First-principles data

compound & space group & theory & cell volume per atom [Å³ per atom] & measured \\
\hline
La3Mg & C2/m & r2SCAN meta-GGA & 33.7 & - \\
Rb2NpF6 & P-31m & r²SCAN+U & 21.9 & - \\
BiAlTeCl₄ & I4̄, no. 82 & r²SCAN+rVV10 & 30.5 & volume 30.81 Å³/atom (diffraction) \\
ordered CaAs₀.₅P₀.₅ & P6̄m2, no. 187 & r²SCAN+rVV10 & 25.0 & - \\
C8H6FKO3 & P21/c & r²SCAN+rVV10 & 10.5 & - \\
La₂Pd₂Cu₃ & C2/m, no. 12 & r2SCAN meta-GGA & 20.1 & - \\
BaPtGe & P2₁3, no. 198 & r2SCAN meta-GGA & 26.1 & volume 25.59 Å³/atom (diffraction) \\
PdPt₂Bi₄ & C2/m, no. 12 & r²SCAN+rVV10 & 24.5 & - \\
Nb₂MoIr & P4/mmm, no. 123 & r2SCAN meta-GGA & 16.4 & - \\
SrLaCu₂O₅ & P4/mmm, no. 123 & r2SCAN meta-GGA & 12.7 & - \\
Mn2WAl & P4/mmm & r2SCAN meta-GGA & 13.6 & - \\
Na₃La₂PaS₆ & C2/m, no. 12 & r2SCAN meta-GGA & 24.8 & - \\
Sr2CrF6 & P42/mnm & r²SCAN+U & 16.9 & - \\
MoMnRh6 & P4/mmm & r2SCAN meta-GGA & 13.9 & - \\
MgAuGa5 & P4/mmm & r2SCAN meta-GGA & 18.6 & - \\
Ti₃AuIn₂ & P4/mmm, no. 123 & r2SCAN meta-GGA & 18.5 & - \\
DyPd₂Ge & Pnma, no. 62 & r2SCAN meta-GGA & 18.1 & - \\
Au4Si & Im-3m & r2SCAN meta-GGA & 19.4 & - \\
SrYPt2P2 & P-3m1 & r2SCAN meta-GGA & 20.5 & - \\
NbNi₁₂Ga₃ & P4/mmm, no. 123 & r2SCAN meta-GGA & 11.3 & - \\
SrPd3AgIn & P-6m2 & r2SCAN meta-GGA & 20.4 & - \\
Sc3Se2 & Pnma & r2SCAN meta-GGA & 20.0 & - \\
Ca₂Pt₆Ge & C2/m, no. 12 & r2SCAN meta-GGA & 18.0 & - \\
TlInSnCl₆ & P312, no. 149 & r²SCAN+rVV10 & 31.2 & - \\